Within r2SCAN+rVV10, AuNdSb<sub>2</sub> [P4/nmm] is found to have a cell volume per atom of 25.1 A^3/atom. Within r2SCAN+rVV10, SrRhSn4 [I4/mcm] is found to have a shear elastic modulus of 29 GPa and a Young's modulus of 74 GPa. Within r2SCAN, a neutral oxygen monovacancy (V<sub>O</sub>) in NiHg<sub>2</sub>TeO<sub>6</sub> [R-3] is found to have a change in net spin moment caused by a single vacancy of 0.00 Bohr magnetons. Within r2SCAN+rVV10, the Ga<sub>3</sub>AsTeSe<sub>2</sub>(310) surface [Cm] is found to have an E<sub>surf</sub> of 0.59 J m⁻². Within r2SCAN, a dilute In solute in CoGaGe2 [Cmcm] is found to have an In solution enthalpy of 0.09 eV, a solution energy of In at the solubility limit of 0.09 eV and a ΔV<sub>rel</sub>(In) of 5.8 Å3. the Pd<sub>5</sub>B<sub>2</sub>(311) surface [C2/c] was studied in RPBE, where its E<sub>surf</sub> equals 1.22 J m⁻². Ag2InAlSe4 [I-4] was studied in an optimally tuned hybrid with spin-orbit coupling, where its theoretical band gap equals 1.99 eV. Within HSE06, Bi<sub>16</sub>O<sub>25</sub> [I-42m] is found to have a bandgap calculated with spin–orbit coupling (SOC) of 0.56 eV. Lu7Y8CoO16(O2)8 [Cm] was studied in r2SCAN, where its bulk elastic modulus equals 164 GPa. Within r2SCAN, Zr<sub>2</sub>ScSb [P4<sub>2</sub>/mmc] is found to have a bulk elastic modulus of 96 GPa. Within r2SCAN, rhombohedral SbSiTe3 [R-3] is found to have a lowest E<sub>f</sub> (antisite pair) of 1.19 eV. ordered ZnSe<sub>0.75</sub>S<sub>0.25</sub> [R3m] was studied in r2SCAN+rVV10, where its cell volume per atom equals 21.6 A^3/atom. Within r2SCAN, the Ti<sub>3</sub>N<sub>2</sub>(0001) surface [P-3m1] (remark: on (0001), next to Ti) is found to have a r2SCAN activation energy for dissociation of adsorbed NH<sub>3</sub> of 0.28 eV, a NH<sub>3</sub> dissociation TS energy (r2SCAN) of -0.579 eV and an energy of dissociatively adsorbed NH<sub>3</sub> with adjacent fragments, using the r²SCAN functional of -3.02 eV. Within r2SCAN, GaBeIr<sub>2</sub> [Fm-3m] is found to have a cell volume per atom of 12.4 A^3/atom. Within r2SCAN, InPd<sub>3</sub>Sr<sub>3</sub> [Cmcm] is found to have a shear elastic modulus of 20 GPa and a Young's modulus of 52 GPa. In experiments on CeSiO4 (I41/amd), the volume is 12.49 Å³/atom (diffraction). Within HSE06, CeSiO<sub>4</sub> [I4<sub>1</sub>/amd] is found to have a cell volume per atom of 12.5 A^3/atom. the AlCo<sub>4</sub>Fe(10-10) surface [P3m1] was studied in r2SCAN, where its E<sub>surf</sub> equals 2.55 J m⁻². Within r2SCAN, BaPdTl [Pbcm] is found to have a bulk elastic modulus of 41 GPa. Within r2SCAN, the Cu<sub>7</sub>AgP<sub>8</sub>N<sub>16</sub>(100) surface [I-4] is found to have an E<sub>surf</sub> of 1.61 J m⁻². the Ti<sub>11</sub>CaB<sub>24</sub>(10-11) surface [R-3m] was studied in r2SCAN, where its E<sub>surf</sub> equals 2.90 J m⁻². the β-V<sub>2</sub>Zn<sub>2</sub>O<sub>7</sub>(021) surface [C2/m] was studied in r2SCAN+rVV10, where its E<sub>surf</sub> equals 0.72 J m⁻². ZnSr<sub>2</sub>AsN [P2<sub>1</sub>/m] was studied in r2SCAN+rVV10, where its cell volume per atom equals 22.3 A^3/atom. PbGeS2 [Pmc21] was studied in r2SCAN+rVV10, where its mass density equals 6.17 g/cc, its energy relative to the most stable decomposition products equals 37 meV/atom and its atomization energy per atom equals 3.81 eV atom⁻¹. chalcopyrite AlCuS<sub>2</sub> was studied in HSE06, where its lowest E<sub>f</sub> (antisite pair) equals 1.57 eV. Within r2SCAN, Y2NiAlGe5 [Amm2] is found to have a magnetic moment of 0.00 Bohr magnetons per atom. Within RPA, on RPBE's structures, the GaMg<sub>2</sub>BaSi(112) surface [I4mm] is found to have a RPA adsorption energy of CO of -0.23 eV. Within r2SCAN, the Ga<sub>2</sub>NiO<sub>4</sub>(121) surface [Imma] is found to have an E<sub>surf</sub> of 1.65 J m⁻². Within r2SCAN, MgCu<sub>2</sub>GeTe<sub>4</sub> [I-42m] is found to have a cell volume per atom of 28.5 A^3/atom. Experimentally, ZrO2 (Fm-3m) has a volume of 11.34 Å³/atom (diffraction). Within r2SCAN, cubic ZrO<sub>2</sub> is found to have a cell volume per atom of 11.0 A^3/atom. V<sub>3</sub>ScO<sub>9</sub> [P2<sub>1</sub>/m] was studied in HSE06, where its theoretical band gap equals 4.15 eV. Within r2SCAN+U (on a learned potential's structures, which DFT didn't relax again where its forces were small, with any size correction from that potential's own relaxations), NiSO4 [Cmcm] (ion: Li, by: interstitial, directions: 1) is found to have a lowest energy barrier for long-range migration of interstitial Li of 1.769 eV. Within r2SCAN+rVV10, a neutral Cd vacancy in CdSiAsP [Cc] (Cd-rich) is found to have a formation energy of 2.64 eV.